Computed values

DFT (r2SCAN) run on SrPdFeAs2 (space group F222), +2.4% uniaxial strain along [001] finished: theoretical VBM–CBM gap = 0.00 eV
HSE12s run on PtHfS2Se2 (space group No. 8), with the lattice vectors of HfSnS2Se2 finished: theoretical VBM–CBM gap = 1.06 eV
MVS run on Al4PtRu3 (space group No. 166), biaxial ε∥ = +0.75%, (0001) plane finished: theoretical VBM–CBM gap = 0.00 eV
revTPSS run on HfSc2SrO6 (space group No. 123) finished: theoretical VBM–CBM gap = 1.67 eV
hybrid DFT (HSE06) run on hexagonal InN finished: theoretical VBM–CBM gap = 0.51 eV [experiment: band gap 0.7 eV (photoluminescence)]
hybrid DFT (HSE06) run on Mn6CN2 (space group No. 162), at 15 GPa finished: theoretical VBM–CBM gap = 0.00 eV
DFT (PBEsol) run on PbRb2F2I4 (space group No. 139), with the lattice vectors of Cs2PbF2I4 finished: theoretical VBM–CBM gap = 0.20 eV
hybrid DFT (HSE06) run on Hf2CSe MAX phase, biaxial ε∥ = +2.4%, (0001) plane finished: theoretical VBM–CBM gap = 0.00 eV
rSCAN run on ordered MoOI0.5Cl3.5 (space group No. 1), biaxial ε∥ = +1.5%, (100) plane finished: theoretical VBM–CBM gap = 0.77 eV
DFT (PBEsol) run on LaLuPBi (space group No. 160) finished: theoretical VBM–CBM gap = 0.00 eV
r2SCAN-L run on In2Pt5Sc (space group No. 139), biaxial ε∥ = +0.75%, (001) plane finished: theoretical VBM–CBM gap = 0.00 eV
GLLB-SC run on TlY2CsTe4 (space group No. 187), biaxial ε∥ = +1.2%, (0001) plane finished: theoretical VBM–CBM gap = 2.32 eV